First-principles data

When 3R-molybdenum(IV) telluride [R3m] (at 1 GPa) is calculated with rev-vdW-DF2, the H − H(2H, trigonal prismatic) is 3.79 meV atom⁻¹.
We ran DFT-PBEsol on monoclinic Cd$_3$Zn$_3$Mg$_2$O$_8$ [Pm] and found that its electron band mass is 0.13 m_0.
Experiment gives Sr2CuWO6 (I4/m) an ordered moment of 0.57 μB (for Cu, 3 K, high-flux neutron powder diffraction). When double perovskite strontium copper tungstate is calculated with BLYP (remark: doubtful: the run may have ended in a false, metastable or unconverged electronic or spin state), the mean density of states in a window of roughly ±0.2 eV centred on E$_F$ is 0.298 states/eV per atom and the largest on-site spin moment is 0.000 Bohr magnetons.
We ran DFT-PBE on hexagonal CuLu$_3$S$_3$Te$_2$ [P-62m] (-1.5% biaxial strain in the (10-10) plane) and found that its electron band mass is 0.53 m_0.
We ran PET-OMat-S (machine-learned potential) on trigonal MoZrHf$_2$N$_4$ [P3m1] (+2.4% shear strain between [1-100] and [0001]) and found that its strain energy per atom is 2.411 meV atom⁻¹ and its τ$_{shear}$ is 2.709 GPa.
When rhombohedral bismuth scandium oxide [R3c] is calculated with PET-OMat-S (machine-learned potential), the wavenumber of the lowest-lying optical phonon at the Brillouin zone centre (negative if imaginary) is 78.10 1/cm.
When triclinic V$_2$SrP$_4$O$_{14}$ [P-1] (+1.5% uniaxial strain along [010]) is calculated with DFT-HSE06, the magnetization M is 0.19 μ_B/atom.
When triclinic Au$_2$AgLiBr$_8$ [P-1] is calculated with DFT (LDA) (remark: doubtful: it includes the strain energy of another functional's geometry), the enthalpy of formation is -0.68 eV atom⁻¹.